PBE0@PBE gives the Pb2SSe(110) surface in P2/m (11.0 Å film) an ionisation energy of 5.51 eV.
EAM (force field) predicts that the (0001) surface of hcp Co in P63/mmc (4.0 Å film) has a surface formation energy of 3.07 J/m². Experiment gives Co (β (HCP), P63/mmc) a mean surface energy of 2.1 J/m².
optB86b-vdW predicts that Mo2SSe3 in P2_1/m has a hole effective mass (harmonic mean over directions) of 0.922 mₑ.
r2SCAN gives a neutral Ni monovacancy (site 2 of 2) in NiP2O6 in C2/c (36-atom cell) an avg. 1NN radial relaxation around the defect (+ outward, − inward) of 0.236 Å and a largest atomic shift in the host crystal of 0.560 Å.
revPBE predicts that rock-salt HfN has a DOS within ~0.4 eV of E_F of 0.309 states/eV per atom.
MACE-MPA-0 (machine-learned potential) gives neutral antisite Ta on the Nb sublattice in TaNbP2 in Imm2 (36-atom cell, from the pure elements) a defect formation energy of 0.23 eV.
PBE+D3(BJ) predicts that a neutral Zn-on-Mg antisite in MgZnO2 in R-3m (28-atom cell, from the pure elements) has a defect formation energy of 2.82 eV.
PBE predicts that PtNi3GeSi3 in Pm (remark: doubtful: it includes the strain energy of another functional's geometry) has a formation energy per atom of -0.48 eV/atom.
RPBE predicts that the MnP-type PtSi(100) surface (5.7 Å film) has a WF of 5.08 eV. As measured, PtSi (Pnma) has a work function of 4.97 eV.
PBEsol+D3 gives a freestanding sheet of Ga2TeSe in R3m (1 layer) (remark: doubtful) an ionisation energy of 5.07 eV.
PBE gives the NaBiSSe(100) surface in Pmn2_1 (4.2 Å film) a surface formation energy of 0.20 J/m².
PBE gives D023 HfAl3 an a-axis lattice constant of 4.004 Å, a unit-cell edge length c of 17.21 Å, a mass per unit volume of 6.247 g/cm³, an average nearest-neighbor distance of 2.832 Å and a shortest interatomic distance d_min of 2.831 Å. Experimentally, it has a = 3.99, c = 17.15 Å (X-ray diffraction) and a density of 6.31 g/cm³ (X-ray).